Calculated properties

crystal & symmetry & system & method & remark & result & expt. \\
\hline
Sb₃Se₄(001) slab & C2/m & - & r2SCAN+rVV10 & - & surface energy γ 0.15 J/m² & - \\
intermetallic Mg₃RhSn(011) slab & Cmcm & - & DFT-r2SCAN & - & surface energy γ 0.98 J/m² & - \\
Heusler Ni₂VAl & - & - & DFT-r2SCAN & - & crystal density 6.83 g/cm3; energy relative to competing phases 40 meV atom⁻¹; cohesive energy 4.79 eV atom⁻¹; electronic DOS g(EF) 0.76 per eV per atom & - \\
Ba₃In₂O₅F₂ & I4/mmm & - & DFT-r2SCAN & - & mean atomic volume 16.7 Å^3/atom & - \\
NiGeO₃ & R-3 & - & r2SCAN+U+rVV10 & - & net magnetic moment μ 0.00 μB per atom & - \\
CuGeAsTe & I2₁2₁2₁ & - & DFT-HSE06 & - & computed minimum direct band gap 0.49 eV; computed band gap including spin-orbit coupling 0.34 eV & - \\
BiSbTe₃ & P2/m & - & the study of doping limits (r2SCAN+rVV10, against HSE06's band edges) & - & E_CBM − E_pin for n-type doping 0.11 eV; p-type pinning level E_pin − E_VBM -0.32 eV & - \\
zinc-blende AlAs & F-43m & - & a search for surface states (r2SCAN) & - & computed energy depth to which empty surface states extend into the bandgap 0.49 eV; computed extent of occupied surface states into the band gap 0.00 eV; computed combined extension of occupied and unoccupied surface states into the gap 0.49 eV & - \\
FeCoB₂ (iron cobalt boride) & Pmc2₁ & (102) face & DFT-r2SCAN & - & r²SCAN adsorption energy of H₂O -0.63 eV; r²SCAN adsorption energy of NH₃ -1.01 eV; r2SCAN adsorption energy difference (H₂O minus NH₃) 0.381 eV & - \\
Y₅Fe₂Te₂ (yttrium iron telluride) & Cmcm & - & r2SCAN+rVV10 & - & ΔEf -0.70 eV atom⁻¹ & - \\
AgZnGaTe₃ (silver zinc gallium telluride) & C222₁ & - & DFT-r2SCAN & - & compression modulus 47 GPa & - \\
HfZr2N2 & P-3m1 & - & DFT-r2SCAN & - & net magnetic moment μ 0.00 μB per atom & - \\
Sr2BiV3O11 & P-1 & - & DFT-r2SCAN & - & mean atomic volume 14.4 Å^3/atom & - \\
Mg7Al16SnGe8N32 & I-42m & - & DFT-r2SCAN & - & r2SCAN electronic dielectric constant 5.19 & - \\
BaZn(BO₃)F & P-6 & - & DFT-HSE06 & - & computed bandgap energy 5.44 eV & optical gap 5.56 eV (UV cut-off) \\
intermetallic Ta₇Mo₅ & P4/mmm & - & DFT-r2SCAN & - & mean atomic volume 16.9 Å^3/atom & - \\
Hf₄ZrN₅ (hafnium zirconium nitride) & I4/m & - & DFT-r2SCAN & - & ΔEf -1.90 eV atom⁻¹ & - \\
Bi3Ga5O12 & Ia-3d & - & DFT-HSE06 & - & ΔEf -1.62 eV atom⁻¹ & - \\
anti-K2NiF4-type Ba₄As₂O & - & - & r2SCAN+rVV10 & - & computed bandgap energy 0.93 eV & - \\
intermetallic CoIr₃ & I4/mmm & - & DFT-r2SCAN & - & net magnetic moment μ 0.67 μB per atom & - \\
SrCu2GeS4 & P3221 & - & DFT-HSE06 & - & net magnetic moment μ 0.00 μB per atom & - \\
Rb₃V₅O₁₄ (rubidium vanadium oxide) & P31m & (0001) face & DFT-r2SCAN & may be polar & surface energy γ 0.63 J/m² & - \\
Sb2Se2S & Pnma & - & r2SCAN+rVV10 & - & mean atomic volume 26.4 Å^3/atom & - \\
Na2MgGeO4 & Pc & - & DFT-HSE06 & - & mean atomic volume 13.4 Å^3/atom & - \\